{"compound": "antiperovskite Ca3SnO", "space_group": "Pm-3m", "method": "DFT-r2SCAN", "theoretical band gap [eV]": 0.14}
{"compound": "InSe", "space_group": "Pnnm", "lab value": "InSe (phase not stated): band gap = 1.27 eV (single crystal, n-type, long-wavelength photoresponse cut-off, photocurrent spectrum cut-off)", "method": "DFT-HSE06", "theoretical band gap [eV]": 1.18}
{"compound": "Po6SrTe2", "space_group": "P4/nmm", "method": "DFT-r2SCAN", "theoretical band gap [eV]": 0.00}
{"compound": "delta-AlHO2", "space_group": "Pmn21", "method": "DFT-HSE06", "theoretical band gap [eV]": 7.89}
{"compound": "thortveitite-type As2Mg2O7", "method": "r2SCAN+rVV10", "theoretical band gap [eV]": 4.31}
{"compound": "BiCaI2", "space_group": "R-3m", "method": "DFT-HSE06", "theoretical band gap [eV]": 1.17}
{"compound": "Cu4Te4Ti", "space_group": "P-43m", "method": "DFT-HSE06", "theoretical band gap [eV]": 1.67}
{"compound": "SnCl3", "space_group": "R-3", "method": "DFT-HSE06", "theoretical band gap [eV]": 2.73}
{"compound": "CsCuS2", "space_group": "Cmcm", "method": "r2SCANh", "theoretical band gap [eV]": 1.46}
{"compound": "scheelite O4PSc", "lab value": "O4PSc (I41/amd): optical gap = 7.0 eV (single crystal, excitonic)", "method": "DFT-HSE06", "theoretical band gap [eV]": 6.14}
{"compound": "AgBiI4", "space_group": "Imma", "lab value": "AgBiI4 (rudorffite, hexagonal setting, R-3m): band gap = 1.72 eV (powder, UV-vis diffuse reflectance)", "method": "DFT-HSE06", "theoretical band gap [eV]": 1.85}
{"compound": "Ge3Se2Br2", "space_group": "P21", "method": "DFT-r2SCAN", "theoretical band gap [eV]": 1.82}
{"compound": "C5H4O3N4", "space_group": "P1", "method": "HSE06+D3", "theoretical band gap [eV]": 4.08}
{"compound": "AuNaSe", "space_group": "Cmme", "method": "DFT-HSE06", "theoretical band gap [eV]": 2.78}
{"compound": "Cs4O5U", "space_group": "I4", "method": "DFT-r2SCAN", "theoretical band gap [eV]": 2.31}
{"compound": "Na2SbSe3Tl", "space_group": "P213", "method": "DFT-HSE06", "theoretical band gap [eV]": 2.01}